First-principles data

Q: What does DFT-r2SCAN give for an orthorhombic BiInO3(100) slab [Pnma] (top layer 2 O, then BiO, from the bulk band edges)?
A: The EA is 3.13 eV.

Task: estimate the DFT-HSE06 result for a tetragonal Sr3Cu2Fe2O5S2(101) slab [I4/mmm] (top layer a half layer of Sr, then O, from the bulk band edges).
Answer: EA 1.40 eV

Q: What does r²SCAN+rVV10 give for a monoclinic Sr2ZnSbN(10-1) slab [P2_1/m] (top layer Sb, then Sr, from the bulk band edges)?
A: The EA is 2.90 eV.

Q: What does DFT-r2SCAN give for a trigonal BaZnMo2O8(10-10) slab [P-3m1] (top layer O (out of MoO2), then MoO (out of MoO2) and 2 O, from the bulk band edges)?
A: The EA is 4.40 eV.

Q: What does DFT-HSE06 give for an orthorhombic antiperovskite Ba3GeO(001) slab (top layer 2 Ba, then Ba, from the bulk band edges)?
A: The EA is 1.21 eV.

Task: estimate the DFT-HSE06 result for the (001) surface of KCrP2S7 [C2] (ending in half a plane of K over S, from the bulk band edges).
Answer: EA 2.70 eV

Task: estimate the DFT-r2SCAN result for a perovskite YRuO3(100) slab (top layer 2 O, then Y, from the bulk band edges).
Answer: EA 4.17 eV

Task: estimate the DFT-HSE06 result for a rocksalt CaTe(210) slab [Fm-3m] (top layer a half layer of CaTe, then CaTe, from the bulk band edges).
Answer: EA 2.73 eV
When CaTe (Fm-3m) is measured, the electron affinity is 3.53 eV (temperature dependence of conductivity and thermionic emission).

Q: What does DFT-HSE06 give for a monoclinic NaPr2OsO6(010) slab [P2_1/c] (top layer O, then O and Pr, from the bulk band edges) (remark: 4f levels left out)?
A: The EA is 3.13 eV.

Task: estimate the DFT-r2SCAN result for a fergusonite YNbO4(11-1) slab [C2/c] (top layer O, then Y, from the bulk band edges).
Answer: EA 1.79 eV

Task: estimate the DFT-HSE06 result for an orthorhombic SmCrS3(100) slab [Pnma] (top layer S, then Sm, from the bulk band edges) (remark: 4f levels left out).
Answer: EA 4.97 eV

Q: What does DFT-HSE06 give for the (71-1) surface of Al4TiO8 [C2/m] (ending in AlO2 (out of Al4TiO8) over Al3TiO6 (out of Al4TiO8) and Al4TiO8, from the bulk band edges)?
A: The EA is 4.39 eV.